DFT results

| Crystal | Symmetry | System | Theory | Remark | Result | expt. |
|---|---|---|---|---|---|---|
| VMo3Te2S6 | Pm | -0.8% uniaxial strain along [100] | r2SCAN+D3(BJ) | - | volume 19.8 Å³/atom | - |
| NaLiCu2Se2 | Immm | -2% biaxial strain in the (001) plane | DFT (PBEsol) | - | volume 24.4 Å³/atom | - |
| TlAuAs2 | P4/mmm | - | DFT (PBE) | - | volume 23.8 Å³/atom | - |
| Mg3CuCl8 | - | two-dimensional (2D) nanosheet | DFT (PBE) | - | net magnetic moment 0.08 μB/atom | - |
| NaF2 | - | two-dimensional (2D) nanosheet | HSE06 hybrid DFT | doubtful: this k-mesh is coarse for a metal | work function 6.81 eV | - |
| alumina | R-3 | +2% uniaxial strain along [0001] | MACE-MPA-0+D3(BJ) (machine-learned potential) | - | energy relative to the unstrained cell 3.331 meV/atom; uniaxial stress, positive in tension 5.952 GPa | - |
| Pb3Sn2TiO9 | Pm | - | HSE06 hybrid DFT | - | computed band gap 3.10 eV | - |
| Mo2S3Se | - | sheet, +0.5% biaxial strain in its plane | HSE06@PBE | - | computed smallest direct gap 2.243 eV | - |
| vanadium pentoxide | I4/mmm | - | MACE-MPA-0 (machine-learned potential) | - | volume 16.0 Å³/atom | V2O5 (Pmmn): volume = 12.80 Å³/atom (292 K, diffraction) |
| ordered Hg3P0.5As1.5 | R-3m | on the lattice of Cd6PAs3 | DFT (PBEsol) | - | mean distance to the nearest neighbour 2.660 Å; mean distance from the Hg site to its 4 nearest neighbours 2.719 Å | - |
| Sr2ZrVO6 | P4/mmm | - | PET-OMat-S (machine-learned potential) | - | volume 13.4 Å³/atom | - |
| MoCrO6 | Amm2 | +1.5% biaxial strain in the (001) plane | r2SCAN meta-GGA | - | lattice constant a 6.948 Å; lattice constant b 5.875 Å; lattice constant c 5.618 Å; density 3.533 g/cm³; mean distance to the nearest neighbour 1.690 Å; shortest distance from Cr to its first shell of neighbours 1.593 Å | - |